RPBE gives the (100) surface of NaAlSi in P4/nmm (8.2 Å film) an electron affinity of 3.12 eV.
r²SCAN+D3(BJ) gives neutral $\mathrm{V_{Te}}$ (site 5 of 6) in monoclinic InSb$_{3}$Te$_{6}$ in Cm (supercell of 30 atoms) a density of states within about 0.4 eV of the Fermi level of 0.228 states/eV per atom.
PBE+D3(BJ) gives the (100) facet of orthorhombic InGa$_{2}$As$_{3}$ in Imm2 (6.1 Å thin film) an electron affinity of 4.61 eV.
LDA gives the (100) surface of NiPdGe2 in Pmn21 (7.1 Å film) (remark: doubtful: it includes the strain energy of another functional's geometry) a surface energy of 1.52 J/m².
PBE+D3 predicts that neutral $\mathrm{Al_{Te}}$ in orthorhombic AgAlSeTe in I2$_{1}$2$_{1}$2$_{1}$ (supercell of 32 atoms) (remark: doubtful: the moment doesn't fit the electron count, so bands are partly filled on this k-mesh) has a theoretical gap between filled and empty levels of 0.000 eV.
WC predicts that the (11-20) surface of Pb3Sn2S4Se in R3m (6.4 Å film) (remark: doubtful: it includes the strain energy of another functional's geometry) has a surface energy of 0.57 J/m².
LDA predicts that α-cesium chloride in Pm-3m has a volume of 31.1 Å³ per atom. As measured, it has a volume of 35.04 Å³/atom (diffraction).
rev-vdW-DF2 predicts that the (11-20) surface of ScNbC2 in R-3m (4.8 Å film) (remark: doubtful: it includes the strain energy of another functional's geometry) has a surface energy of 3.42 J/m².
PET-OMat-S (machine-learned potential) predicts that the (110) surface of zinc-blende GaSb in F-43m (17.6 Å film) has a surface energy of 0.44 J/m².
LDA predicts that Bi2O2Se in I4/mmm has an energy of formation of -1.22 eV per atom. Experiment gives it a formation enthalpy of -438 kJ/mol (give or take 0.035, at 298 K, from decomposition pressures).
HSE06@PBE gives the (11-20) facet of rhombohedral PbCdSSe in R3m (8.0 Å thin film) a theoretical band gap of 2.22 eV.
LDA gives monoclinic Bi$_{4}$Sb$_{2}$Te$_{9}$ in C2/m (remark: doubtful: it includes the strain energy of another functional's geometry) an energy of formation of -0.16 eV per atom.
PET-MAD-S 1.6 (machine-learned potential) predicts that AuCu5Sn6 in P-3m1 has an elastic constant C44 of 37.90 GPa.
r²SCAN gives $\mathrm{B_{C}}$ (next to 2 Cr, 3 Ti and 1 V) in triclinic Ti$_{4}$VCrC$_{4}$ in P-1 (1 out of 12) (remark: doubtful: it includes the strain energy of another functional's geometry) a substitution energy of 0.76 eV.
PBE0@PBE predicts that a two-dimensional (2D) nanosheet of monoclinic ordered Hf$_{0.5}$Zr$_{0.5}$S$_{3}$ in Pm (number of layers: 1) has a theoretical smallest direct gap of 2.793 eV.
GGA-PBE gives the (010) facet of monoclinic Mg$_{3}$Zn$_{3}$SSe$_{5}$ in Cm (6.2 Å thin film) an electron affinity of 3.59 eV.